Formula & Symmetry & System & lab value & Method & Remark & Result \\
\hline
C5H8NO3PS & P21/c & - & volume 10.40 Å³/atom (200 K, diffraction) & rVV10 & - & mean atomic volume 10.2 Å³/atom \\
MgIr$_2$CoC & P4/mmm & - & - & HSE06 hybrid DFT & doubtful: the run may have ended in a false, metastable or unconverged electronic or spin state & stiffness matrix element C44 -44.35 GPa \\
Ge$_4$S$_3$Te & C2/m & - & - & PET-OMat-S (machine-learned potential) & without LO-TO splitting & highest Γ-point phonon frequency 197 cm^-1 \\
TiAlMo5 & Fmm2 & at 6 GPa & - & r2SCAN meta-GGA & - & cell parameter a 3.154 Å; b-axis length 4.425 Å; unit-cell parameter c 30.46 Å; calculated density 8.666 g cm⁻³; average nearest-neighbor distance ⟨d$_{NN}$⟩ 2.675 Å; minimum first-shell distance around Mo 2.638 Å \\
potassium uranate & I4/mmm & +1% biaxial strain in the (100) plane & - & r2SCAN meta-GGA & without LO-TO splitting & highest Γ-point phonon frequency 683 cm^-1 \\
Li$_2$ZnBr$_2$I$_2$ & P1 & - & - & DFT (PBEsol) & - & calculated density 3.895 g cm⁻³; average nearest-neighbor distance ⟨d$_{NN}$⟩ 2.501 Å; cell parameter a 5.839 Å; b-axis length 5.962 Å; unit-cell parameter c 7.255 Å; ⟨d$_{NN}$⟩ (Li site, 4-fold coordination) 2.639 Å \\
YLuAu$_4$O$_8$ & I$\bar{4}$ & - & - & DFT (PBEsol) & - & density of states within about 0.4 eV of the Fermi energy 0.538 states/eV per atom \\
Sn$_3$Si$_2$GeN$_8$ & Cm & - & - & r2SCAN meta-GGA & - & directionally averaged hole effective mass (harmonic mean) 0.707 mₑ \\
TaPt$_6$Pb & Amm2 & - & - & PET-MAD-S 1.6 (machine-learned potential) & - & mean atomic volume 16.6 Å³/atom \\
NiAg$_2$Cu$_4$ & R3m & at 15 GPa & - & DFT (PBEsol) & - & density of states within about 0.2 eV of the Fermi energy 0.416 states/eV per atom; maximum atom-resolved spin moment 0.000 μB \\
Hf$_3$TiPt$_6$ & Amm2 & +0.5% biaxial strain in the (001) plane & - & r2SCAN meta-GGA & - & mean atomic volume 17.2 Å³/atom \\
La$_2$CI$_2$ & P$\bar{3}$m1 & - & - & r²SCAN+D3(BJ) & - & calculated smallest valence-to-conduction band gap at the same k-point 0.552 eV \\
Y$_2$Cu$_4$As$_5$ & I4/mmm & +0.8% uniaxial strain along [110] & - & PET-MAD-S 1.6 (machine-learned potential) & - & energy difference ΔE with respect to the unstrained lattice 0.392 meV atom⁻¹; stress along the uniaxial loading direction (positive for tension) 0.860 GPa \\
CoNi$_5$O$_8$ & F$\bar{4}$3m & -1% biaxial strain in the (111) plane & - & r2SCAN meta-GGA & doubtful: the cells may be in different spin or electronic states, so their differences needn't come from the stated change & density of states within about 0.4 eV of the Fermi energy 0.544 states/eV per atom; spin polarization near E$_F$ 84.09 %; maximum atom-resolved spin moment 2.305 μB \\
NiTaMo4 & Cmmm & - & - & DFT (PBEsol) & - & density of states within about 0.2 eV of the Fermi energy 1.111 states/eV per atom \\
Pb$_2$HgSe$_2$Cl$_2$ & C2/m & - & - & DFT (PBEsol) & - & mean atomic volume 30.5 Å³/atom \\
C$_{16}$H$_{48}$Ge$_4$Ga$_2$P$_2$ & P$\bar{1}$ & - & - & GW (G0W0@PBE) & - & calculated smallest valence-to-conduction band gap at the same k-point 5.944 eV \\
La2Cu2Au3 & C2/m & - & - & MACE-MPA-0 (machine-learned potential) & without LO-TO splitting & highest Γ-point phonon frequency 143 cm^-1 \\
Y$_5$ScAl$_2$O$_2$ & Amm2 & - & - & MACE-MPA-0 (machine-learned potential) & - & K$_0$ 71 GPa \\
calcium orthostannate & I4/mmm & - & - & DFT (PBEsol) & - & directionally averaged hole effective mass (harmonic mean) 1.238 mₑ \\
scandium tantalate & P2$_1$2$_1$2 & - & - & r2SCAN meta-GGA & - & mean atomic volume 11.7 Å³/atom \\
B2 MnNi & - & - & - & PBEsol+SOC & - & density of states within about 0.2 eV of the Fermi energy 0.764 states/eV per atom; maximum atom-resolved spin moment 3.414 μB; maximum absolute m$_{orb}$ over all atomic sites 0.047 μB \\
Cs2YScSe4 & P-3m1 & - & - & rSCAN & - & directionally averaged hole effective mass (harmonic mean) 0.568 mₑ \\
gamma-Si3N4 & Fd-3m & - & Si3N4 (P63/m): volume 10.39 Å³/atom (200 K, diffraction) & GFN1-xTB (tight binding) & - & mean atomic volume 9.0 Å³/atom \\